HSE06 predicts that Rb$_{2}$WCl$_{2}$F$_{4}$ (C2/m) has a max abs(m) in W atomic spheres of 0.89 μB. HSE06 gives Ba6Co11Ga2O26 (P-3m1) a max abs(m) in Co atomic spheres of 2.93 μB and a max abs(m) in O atomic spheres of 0.18 μB. HSE06 predicts that Ag$_{2}$MnI$_{4}$ (P$\bar{4}$2m) has a max abs(m) in Mn atomic spheres of 4.53 μB. HSE06 gives ZnMnO3 (R-3) a max abs(m) in Mn atomic spheres of 2.65 μB. HSE06 predicts that FeIn(BO3)2 (R-3) has a max abs(m) in Fe atomic spheres of 4.12 μB. HSE06 gives PdIrSe$_{6}$ (P$\bar{1}$) a max abs(m) in Se atomic spheres of 0.20 μB. HSE06 predicts that Ce$_{4}$WO$_{10}$ (I4/m) has a max abs(m) in W atomic spheres of 1.10 μB. HSE06 gives K4IrO6 (R-3c) a max abs(m) in O atomic spheres of 0.38 μB and a max abs(m) in Ir atomic spheres of 0.29 μB. HSE06 predicts that CuPtF$_{6}$ (P$\bar{1}$) has a max abs(m) in Cu atomic spheres of 0.84 μB. HSE06 gives C$_{24}$H$_{16}$Cu$_{4}$N$_{30}$ (P$\bar{1}$) a max abs(m) in Cu atomic spheres of 0.70 μB. HSE06 gives RbBe$_{2}$MoF$_{8}$ (R$\bar{3}$) a max abs(m) in Mo atomic spheres of 1.78 μB. HSE06 gives Mn2Sb3O6Cl (P2/c) a max abs(m) in Mn atomic spheres of 4.11 μB. HSE06 predicts that Ba2ErCu3O6 (P4/mmm) (remark: 4f moments left out) has a max abs(m) in Cu atomic spheres of 0.67 μB. HSE06 gives Cs$_{4}$Mn$_{3}$SnCl$_{12}$ (Im$\bar{3}$m) a max abs(m) in Mn atomic spheres of 4.44 μB. HSE06 predicts that Mn3OF5 (P-1) has a max abs(m) in Mn atomic spheres of 4.20 μB. HSE06 gives Rb$_{2}$K$_{3}$O$_{3}$ (Cm) a max abs(m) in O atomic spheres of 0.54 μB. HSE06 gives CoMoTeO$_{6}$ (P2$_{1}$2$_{1}$2) a max abs(m) in Co atomic spheres of 2.63 μB. Experiment gives it an ordered moment of 3.13 μB (for Co, 10 K, powder neutron diffraction). HSE06 gives Li$_{7}$CrN$_{4}$ (P4$_{2}$/nmc) a max abs(m) in Cr atomic spheres of 0.81 μB. HSE06 predicts that C7H9CoNO7 (P-1) has a max abs(m) in Co atomic spheres of 2.62 μB. HSE06 predicts that CuNi$_{3}$O$_{6}$ (Cmmm) has a max abs(m) in Ni atomic spheres of 0.82 μB and a max abs(m) in Cu atomic spheres of 0.14 μB. HSE06 gives Ag$_{6}$PdF$_{12}$ (R$\bar{3}$) a max abs(m) in Ag atomic spheres of 0.24 μB, a max abs(m) in Pd atomic spheres of 0.11 μB and a max abs(m) in F atomic spheres of 0.10 μB. HSE06 gives In$_{2}$TaCl$_{6}$ (I4/mmm) a max abs(m) in Ta atomic spheres of 0.53 μB. HSE06 predicts that FeBrCl (Cmc2$_{1}$) has a max abs(m) in Fe atomic spheres of 3.62 μB and a max abs(m) in Br atomic spheres of 0.10 μB. HSE06 predicts that PbMgMnBr6 (P-31c) has a max abs(m) in Mn atomic spheres of 4.55 μB. HSE06 predicts that Mg$_{30}$ZnCrO$_{32}$ (P4/mmm) has a max abs(m) in Cr atomic spheres of 3.15 μB. HSE06 gives CsMgTiBr6 (C2) a max abs(m) in Ti atomic spheres of 0.87 μB. HSE06 gives LiFe$_{2}$Br$_{6}$ (C2/c) a max abs(m) in Fe atomic spheres of 3.77 μB and a max abs(m) in Br atomic spheres of 0.16 μB. HSE06 predicts that Ac$_{2}$MoSbO$_{8}$ (P$\bar{1}$) has a max abs(m) in Mo atomic spheres of 0.48 μB. HSE06 predicts that HgInUBr$_{6}$ (P$\bar{3}$1c) has a max abs(m) in U atomic spheres of 1.23 μB. HSE06 predicts that AcCoAsO$_{6}$ (C2) has a max abs(m) in Co atomic spheres of 0.94 μB. HSE06 predicts that Y$_{2}$S (P4/nmm) has a max abs(m) in Y atomic spheres of 0.14 μB. HSE06 gives CaMg$_{2}$VF$_{8}$ (Cmmm) a max abs(m) in V atomic spheres of 2.28 μB.